First-principles data

evGW@r²SCAN predicts that Hf2Ni2AlAs (I-42d, No. 122) (-1% axial strain in the [001] direction) has a calculated minimum direct band gap of 1.190 eV.

DFT-PBEsol predicts that rutile GeO2 (P42/mnm, No. 136) (ε = +1% along [100], all other strain components zero) has a lowest optical-branch frequency at the BZ center (negative for an imaginary mode) of 155.2 cm^-1, an average high-frequency dielectric constant of 4.451 and a zero-frequency electronic refractive index (directional average) of 2.110. In experiments on unstrained GeO2 (P42/mnm), the electronic permittivity is 4.4 (along c). In experiments on unstrained GeO2 (crystalline, 6-coordinated Ge, P42/mnm), the refractive index is 2.016 (at 589 nm, mean over crystal directions if anisotropic).

DFT-r2SCAN predicts that LaZn4Ga2 (Cmmm) (at 5 GPa) has an electronic DOS in a window of about ±0.2 eV centered on the Fermi energy of 0.285 states/eV per atom, a G_Hill of 50.40 GPa, a Young's modulus (Voigt–Reuss–Hill average) of 130.1 GPa, an isotropic Poisson ratio (VRH) of 0.291, a longitudinal wave speed cL in a polycrystal of 4.763 km s⁻¹ and a transverse elastic wave velocity in the polycrystal of 2.588 km s⁻¹.

SevenNet-l3i5 (machine-learned potential) predicts that Mn3Pt2PdNi6 (Pmm2, No. 25) has a G_Hill of 72.72 GPa, a Young's modulus (Voigt–Reuss–Hill average) of 191.5 GPa, an isotropic Poisson ratio (VRH) of 0.316, a longitudinal wave speed cL in a polycrystal of 4.938 km s⁻¹, a transverse elastic wave velocity in the polycrystal of 2.559 km s⁻¹ and an elastic Debye temperature θD of 366.2 K.

DFT-r2SCAN predicts that CuNi3S4 (P-43m) has an electronic DOS in a window of about ±0.2 eV centered on the Fermi energy of 0.942 states/eV per atom, a G_Hill of 24.22 GPa, a Young's modulus (Voigt–Reuss–Hill average) of 63.11 GPa, an elastic stiffness coefficient c11 of 95.54 GPa, an elastic stiffness coefficient c12 of 32.20 GPa and an elastic stiffness coefficient c44 of 20.23 GPa.

DFT-PBEsol predicts that V3Cr3Ge2 (R32, No. 155) (+1.6% (0001) biaxial strain) has a calculated band gap Eg of 0.00 eV.

DFT-r2SCAN predicts that Hf3C2Sb (P63/mmc) (-0.75% biaxial strain in the (0001) plane) has an a-axis length of 3.336 angstrom, a unit cell dimension c of 19.23 angstrom, a crystal density of 12.21 g/cc, a nearest-neighbor distance averaged over all atoms of 2.387 angstrom, a d_min(Hf–first shell) of 2.241 angstrom and a longest Hf bond length in the first coordination shell of 2.363 angstrom.

HSE06+D3(BJ) gives C2H3CuClN (P21/m, No. 11) (remark: doubtful: it includes the strain energy of another functional's geometry) an enthalpy of formation of -0.10 eV/atom.